Calculated properties

Q: What does DFT-PBEsol give for Sr2AlTaO6 in P4/mmm?
A: The unit cell dimension a is 3.921 Å, the cell parameter along the c axis is 7.792 Å, the D_calc is 6.641 g/cm^3 and the avg. NN distance rNN is 2.078 Å.

Task: estimate the DFT (r2SCAN) result for ordered Ga0.25Sc0.75N in P-43m.
Answer: formation energy from the elements -1.5 eV per atom

Q: What does DFT (LDA) give for TiAl in P-6m2?
A: The formation energy from the elements is -0.3 eV per atom.
When TiAl (P4/mmm) is measured, the formation enthalpy is -72.7 kJ/mol.

Q: What does PET-OMat-S (machine-learned potential) give for Ga4Al2P3N3 in Pm?
A: The lowest Γ-point phonon frequency excluding acoustic modes (imaginary reported as negative) is 64.28 cm-1.

Q: What does EAM (force field) give for Fe5Co2 in Fmmm (biaxially strained by +2.4% in the (001) plane)?
A: The cell volume per atom is 12 Å3/atom.

Task: estimate the TPSS result for Pd.
Answer: cell volume per atom 15 Å3/atom
In experiments on it, the volume is 14.71 Å³/atom (diffraction).

Task: estimate the PW91 result for a sheet of GeSSe (remark: doubtful).
Answer: ionization energy 6.0 eV

Q: What does MACE-MPA-0 (machine-learned potential) give for Cu2AuAl in Fm-3m?
A: The cell volume per atom is 14 Å3/atom.

Q: What does PET-OMAD-S (machine-learned potential) give for AgCuAl in P3m1 (-1.2% uniaxial strain parallel to [0001])?
A: The cell volume per atom is 14 Å3/atom.

Task: estimate the DFT-PBE result for LiAg3Ir2O6 in C2/m.
Answer: shortest Ag–X distance (X in the first shell) 2.129 Å and d_max from Ag to its first coordination shell 2.129 Å

Q: What does RPBE give for In2AlPAs2 in Imm2?
A: The me* is 0.05 m₀.

Task: estimate the HSEsol result for a sheet of Sc2Se2Te (+2.4% in-plane biaxial strain).
Answer: computed Eg^dir 2.385 eV

Q: What does PET-OMat-S (machine-learned potential) give for Pd3Cd3Sb2 in Pm (biaxially strained by +3% in the (010) plane)?
A: The cell volume per atom is 21 Å3/atom.

Task: estimate the DFT-PBE result for HfZrO4 in P-4m2.
Answer: cell volume per atom 11 Å3/atom

Q: What does DFT-PBEsol give for beta-Si3N4 (at a pressure of 9 GPa) (remark: without LO-TO splitting)?
A: The ω_max(Γ) is 1082 cm-1.
In the lab, Si3N4 (P63/m) at ambient pressure shows a highest zone-centre phonon of 1047 cm⁻¹ (Raman).

Q: What does RPBE+D3 give for α-Al2S3?
A: The computed band gap is 3.2 eV.
As measured, Al2S3 (P61) has a band gap of 4.1 eV (α, 300 K).